compound, symmetry, system, method, remark, result, lab value
YGa₂, "P6/mmm, No. 191", -, r²SCAN, -, V/N 21 Å3/atom, volume = 21.05 Å³/atom (diffraction)
PbSn₄Se₅, "I4/mmm, No. 139", "(001) biaxial strain, ε = -1.6%", optB88-vdW, -, V/N 28 Å3/atom, -
CsCl-type TlI, Pm-3m, -, r2SCAN+rVV10, -, polycrystalline shear wave velocity 1.177 km s⁻¹; Debye temperature ΘD from the average sound velocity 117.6 K, "TlI (Cmcm): Debye temperature = 103 K (polycrystal, calorimetric, specific heat at 1.7-20 K)"
HfTiO4, P-421m, "+2.4% biaxial strain in the (001) plane, other dimensions held", GGA-PBEsol, -, average in-plane stress (tensile positive) 9.285 GPa, -
BaHfZn₂, "P4/mmm, No. 123", +2% axial strain in the [110] direction, r²SCAN, doubtful, average vF 4.620 10⁵ m/s; E(ε) − E(0) 2.715 meV per atom, -
rutile-type TaO₂, -, +1.5% shear deformation between [001] and [100], GGA-PBEsol, -, mean nearest-neighbor separation 2.007 angstrom; shortest bond length from O to its first coordination sphere 2.007 angstrom; maximum distance from O to its first-shell neighbors 2.071 angstrom, -
Ga₃P₂Sb, "P3m1, No. 156", "(0001) biaxial strain, ε = -3%", GGA-PBEsol, -, average DOS within approximately ±0.2 eV of the Fermi level 0.120 states/eV per atom; E(ε) − E(0) 21.34 meV per atom; average in-plane stress (tensile positive) -4.856 GPa, -
MoTe2, -, sheet, PW91, -, average DOS within approximately ±0.2 eV of the Fermi level 0.221 states/eV per atom, -
CuZnAlBi₂, "Pmmm, No. 47", -, PBE+D3(BJ), -, Fermi-level density of states 0.486 states/eV per atom, -
ZrZn₃, "Pm3̄m, No. 221", using the TiZn₃ cell parameters, WC, -, average DOS within approximately ±0.2 eV of the Fermi level 0.597 states/eV per atom; average vF 4.459 10⁵ m/s, -
Ga₂AlBAs₄, "P3m1, No. 156", -4.5% axial strain in the [11̄00] direction, GGA-PBEsol, without LO-TO splitting, highest phonon wavenumber at q = 0 (without LO–TO splitting) 600 cm⁻¹, -
MoReS₂Te₂, -, two-dimensional (2D) nanosheet, r²SCAN, doubtful, WF 3.7 eV, -
Ba₂FeTaO₆, "P4/mmm, No. 123", -, HSE, -, magnetic moment 0.5 Bohr magnetons per atom, -
PbMgS₂, "R3m, No. 160", under an applied pressure of 6 GPa, LDA, -, V/N 24 Å3/atom, -
KRbAu2O4, Amm2, -, HSE06@PBE, -, calculated bandgap 3.2 eV, -
θ-Al₂O₃, -, -, GGA-PBEsol, -, formation energy -3.1 eV/atom, "Al2O3 (R-3c): formation enthalpy = -1675 kJ/mol, or -3.473 eV/atom (298.15 K)"
SnGeSi8C10, Pm, +3.6% shear strain between [001] and [010], GFN1-xTB (tight binding), -, electron effective mass 0.51 mₑ, -
BaV₃O₈, "P2₁/m, No. 11", -, PBE+U, -, lattice parameter along the a axis 7.609 angstrom; b-axis lattice constant 5.634 angstrom; unit-cell edge length c 8.368 angstrom; β (conventional cell) 107.8 deg, "a = 7.432, b = 5.549, c = 8.2 Å (monoclinic, powder XRD, on the paper's own axes)"
SrMgTi2O6, P4mm, -, r²SCAN, doubtful, hole effective mass (harmonic mean over directions) 1.570 mₑ, -
InBNSb, P3m1, +1.2% biaxial strain in the (0001) plane, PET-MAD-S 1.6 (machine-learned potential), -, V/N 18 Å3/atom, -
SnSi₇, "R3, No. 146", "-4.5% equibiaxial strain in (112̄0), other strain components zero", GGA-PBEsol, -, mean nearest-neighbor separation 2.332 angstrom; shortest bond length from Si to its first coordination sphere 2.284 angstrom; maximum distance from Si to its first-shell neighbors 2.541 angstrom, -
FeCo5, P2/m, +2.4% shear strain between [010] and [001], GGA-PBEsol, -, mean nearest-neighbor separation 2.428 angstrom; shortest bond length from Fe to its first coordination sphere 2.454 angstrom; maximum distance from Fe to its first-shell neighbors 2.506 angstrom, -
WZrS₃Se, "P3m1, No. 156", -, GFN1-xTB (tight binding), doubtful: it relaxed to a cell whose proportions differ from the given one's by over 8%, V/N 20 Å3/atom, -
Sn₂HfSiO₈, "Cmm2, No. 35", -, GGA-PBEsol, -, formation energy -2.4 eV/atom, -
SnSiC₂, "P3m1, No. 156", -, GGA-PBEsol, -, static dielectric constant κ 12, -
ScCuH2F2, R3m, -, rev-vdW-DF2, -, V/N 12 Å3/atom, -
hcp Ag, P63/mmc, +0.5% uniaxial strain along [0001], PET-OMAD-S (machine-learned potential), -, V/N 17 Å3/atom, unstrained Ag (P63/mmc): volume = 17.81 Å³/atom (diffraction)
Ba2BiTaO6, Pmm2, +3% biaxial strain in the (001) plane, HSE06@PBE, -, calculated bandgap 3.1 eV, "Ba2BiTaO6 (R-3): band gap = 3.2 eV (film, 40 nm, optical absorption)"
Ba2TiSnO6, Fm-3m, +2.4% biaxial strain in the (001) plane, r2SCANh, -, calculated Eg^dir 4.015 eV, -
AgLiTaNbO₆, "R3, No. 146", using the NaLiTaNbO₆ cell parameters, r²SCAN, -, calculated Eg^dir 2.513 eV, -
Zn₃Pb₂SiCl₁₈, -, two-dimensional (2D) nanosheet, PBEsol+D3(BJ), -, calculated Eg^dir 1.300 eV, -
Cd2STe, P3m1, -0.5% uniaxial strain along [11-20], PET-OMAD-S+D3(BJ) (machine-learned potential), -, V/N 28 Å3/atom, -